Computed values

compound & space group & case & functional & cell volume per atom [A^3/atom] & experiment \\
\hline
monoclinic AgCuCdSiS$_4$ & Pc, no. 7 & - & r2SCAN+rVV10 & 20.3 & - \\
hexagonal NaGdGa$_4$ & P-6m2, no. 187 & - & r2SCAN & 19.9 & - \\
GdIr2 & Fd-3m & - & r2SCAN & 18.0 & volume 17.93 Å³/atom (diffraction) \\
monoclinic Ca$_4$Ni$_3$(CN)$_2$C & C2/m, no. 12 & - & LDA & 13.9 & - \\
CuAl2-type chromium diantimonide & - & nonmagnetic calculation & r2SCAN & 19.2 & CrSb2 (Pnnm): volume 22.59 Å³/atom (diffraction) \\
orthorhombic AcTe$_3$ & Cmcm, no. 63 & - & rev-vdW-DF2 & 34.1 & - \\
α'-strontium orthosilicate & Pnma, no. 62 & - & r2SCAN & 13.9 & - \\
tetragonal Rb$_2$CuF$_5$ & P4/mmm, no. 123 & - & r2SCAN & 18.3 & - \\
monoclinic Sr$_2$NbMoO$_6$ & C2/m, no. 12 & nonmagnetic calculation & r2SCAN+rVV10 & 12.7 & - \\
orthorhombic VMoAs$_2$ & Pmc2$_1$, no. 26 & - & r2SCAN & 16.0 & - \\
orthorhombic In$_5$As$_3$Se$_3$ & Pmm2, no. 25 & - & r2SCAN+rVV10 & 29.0 & - \\
tetragonal CaNiGe & P4/nmm, no. 129 & - & r2SCAN & 19.0 & - \\
orthorhombic Ca$_5$In$_2$Sb$_6$ & Pbam, no. 55 & - & r2SCAN & 30.7 & - \\
Sr2CaI6 & P42/mnm & - & HSE06 & 47.3 & - \\
fergusonite samarium niobate & - & - & r2SCAN & 12.9 & - \\
cubic Eu$_3$CdO & Pm-3m, no. 221 & - & r2SCAN & 25.6 & - \\
monoclinic Cd$_3$Se$_2$S & Cc, no. 9 & - & r2SCANh & 27.5 & - \\
hexagonal Zr$_6$Ti$_4$Al$_3$Sb$_3$ & P-62m, no. 189 & - & r2SCAN & 19.9 & - \\
hexagonal Zr$_3$Cu$_4$Si$_2$ & P-62m, no. 189 & - & r2SCAN & 15.4 & volume 15.55 Å³/atom (diffraction) \\
cubic Li$_2$AgSn & F-43m, no. 216 & - & r2SCAN & 17.5 & volume 17.58 Å³/atom (diffraction) \\
DyH2 & Fm-3m & - & r2SCAN & 11.6 & volume 11.72 Å³/atom (diffraction) \\
monoclinic HfGe$_7$Si$_{16}$S$_{48}$ & C2, no. 5 & - & r2SCANh & 23.0 & - \\
orthorhombic LaMgH$_5$ & Cmcm, no. 63 & - & r2SCAN & 9.9 & - \\
Li2Ag5Cd5 & C2/m & - & r2SCAN+rVV10 & 17.8 & - \\